Calculated properties

Formula & Symmetry & Case & Method & Remark & Result & experimental value \\
\hline
Ga4Al3P7 & Imm2 & Si substituting for Ga (site 1 of 2), 1 in 8 & PBEsol+D3(BJ) & - & calculated widest gap near the Fermi level 1.220 eV; calculated gap between filled and empty levels 0.000 eV & - \\
MgHN & Ama2 & P_N defect, on 1 of 16 sublattice sites & hybrid DFT (HSE06) & - & calculated widest gap near the Fermi level 3.493 eV; calculated gap between filled and empty levels 3.493 eV & - \\
benitoite-type BaSi₄O₉ & - & - & evGW0@r²SCAN & - & calculated widest gap near the Fermi level 7.185 eV; calculated gap between filled and empty levels 7.185 eV & - \\
Be₂CdZn₂Se₅ & R3m & neutral V_Cd defect, simulation box of 40 atoms & OFR2 & - & calculated widest gap near the Fermi level 1.789 eV; calculated gap between filled and empty levels 0.000 eV & - \\
ZrS & I41md & Sn substituting for Zr, 1 in 18 & B1WC & - & calculated widest gap near the Fermi level 0.378 eV; calculated gap between filled and empty levels 0.378 eV & undoped ZrS (NaCl type, Fm-3m): band gap = 0 eV (a metal, no gap) \\
Cd₃ZnS₃Se & Amm2 & Hg_Cd defect (next to 2 S and 2 Se), on 1 of 12 sublattice sites & RS-DDH & - & calculated widest gap near the Fermi level 1.835 eV; calculated gap between filled and empty levels 1.835 eV & - \\
Pb₂SnSe₂Te & P3m1 & neutral V_Se defect (next to 3 Pb and 3 Sn), simulation box of 24 atoms & TASK & - & calculated widest gap near the Fermi level 0.773 eV; calculated gap between filled and empty levels 0.773 eV & - \\
strontium orthostannate & P4₂/ncm & Ir_Sr defect, on 1 of 8 sublattice sites & CAM-B3LYP & doubtful & calculated widest gap near the Fermi level 4.968 eV & undoped Sr2SnO4 (Cmce): optical gap = 4.6 eV (roughly, at an unstated temperature, by optical absorption) \\
NaIrS₂ & R3̄m & - & LAK & - & calculated widest gap near the Fermi level 1.581 eV; calculated gap between filled and empty levels 1.581 eV & - \\
K2B2S7 & P-1 & - & DD-r²SCANH & - & calculated widest gap near the Fermi level 4.796 eV; calculated gap between filled and empty levels 4.796 eV & - \\
6H-silicon carbide & P6₃mc & Re_Si defect (site 2 of 3), on 1 of 24 sublattice sites & hybrid DFT (HSE06) & - & calculated widest gap near the Fermi level 1.433 eV; calculated gap between filled and empty levels 0.000 eV & undoped SiC (6H, P63mc): band gap = 3.0 eV (300 K) \\
stannite Cu₂ZnSiTe₄ & - & Na_Cu defect, on 1 of 10 sublattice sites & TM & - & calculated widest gap near the Fermi level 0.399 eV; calculated gap between filled and empty levels 0.399 eV & undoped Cu2ZnSiTe4 (stannite, I-42m): band gap = 1.47 eV (300 K, direct) \\
As₂SSe₂ & R3̄m & neutral As_S defect, simulation box of 35 atoms & HSE06+D3(BJ) & doubtful: the cells may differ in a second way, such as a distortion that only some of them made, so their differences needn't come from the stated change & calculated widest gap near the Fermi level 0.960 eV & undoped As2SSe2 (amorphous): optical gap = 1.62 eV (298 K, photon energy where absorption coefficient is about 8 cm-1, optical transmission) \\
c-hafnium(IV) nitride & - & Mn_Hf defect, dopant: Mn, 8.33% & hybrid DFT (HSE06) & doubtful: the moment doesn't fit the electron count, so bands are partly filled on this k-mesh & calculated widest gap near the Fermi level 0.627 eV; calculated gap between filled and empty levels 0.000 eV; net spin moment of the cell 3.75 μB; largest spin moment on one atom 3.752 μB & undoped Hf3N4 (I-43d): band gap = 2.05 eV (soft X-ray absorption and emission spectroscopy) \\
Ag₃NbS₄ & P4̄3m & Cd_Ag defect, on 1 of 12 sublattice sites & DFT (PBEsol) & doubtful: the moment doesn't fit the electron count, so bands are partly filled on this k-mesh & calculated widest gap near the Fermi level 1.196 eV; calculated gap between filled and empty levels 0.000 eV & - \\
InGa2AlAs4 & Amm2 & - & HISS & - & calculated widest gap near the Fermi level 1.564 eV; calculated gap between filled and empty levels 1.564 eV & - \\
SiN2 & Pa-3 & W substituting for Si, 1 in 16 & DFT (r2SCAN) & - & calculated widest gap near the Fermi level 2.180 eV; calculated gap between filled and empty levels 0.734 eV & - \\
RbKAu₂S₂ & Amm2 & Ag_Au defect, dopant: Ag, 25% & vdW-DF3-opt1 & - & calculated widest gap near the Fermi level 1.891 eV; calculated gap between filled and empty levels 1.891 eV & - \\
MgCd₅ZnTe₇ & R3m & neutral V_Te defect (site 6 of 7), simulation box of 42 atoms & optPBE-vdW & - & calculated widest gap near the Fermi level 0.800 eV; calculated gap between filled and empty levels 0.800 eV & - \\
Zn₄S₂SeTe & P4̄m2 & neutral Se_Te defect, simulation box of 32 atoms & DFT (r2SCAN) & - & calculated widest gap near the Fermi level 1.510 eV; calculated gap between filled and empty levels 1.510 eV & - \\
CuAlSeTe & I2₁2₁2₁ & neutral V_Cu defect, simulation box of 32 atoms & DFT (r2SCAN) & - & calculated widest gap near the Fermi level 1.393 eV; calculated gap between filled and empty levels 0.000 eV & - \\
A-lanthanum oxide & - & neutral Liᵢ defect, simulation box of 30 atoms & r²SCAN+D3(BJ) & - & calculated widest gap near the Fermi level 3.451 eV; calculated gap between filled and empty levels 0.000 eV & undoped La2O3 (P-3m1): band gap = 6.0 eV (approximate) \\
NaYP2O7 & P21 & - & vdW-DF-cx & - & calculated widest gap near the Fermi level 5.534 eV; calculated gap between filled and empty levels 5.534 eV & - \\
InAlSbAs & P3m1 & Sn_Al defect, on 1 of 9 sublattice sites & r²SCAN+rVV10 & - & calculated widest gap near the Fermi level 0.244 eV; calculated gap between filled and empty levels 0.000 eV & - \\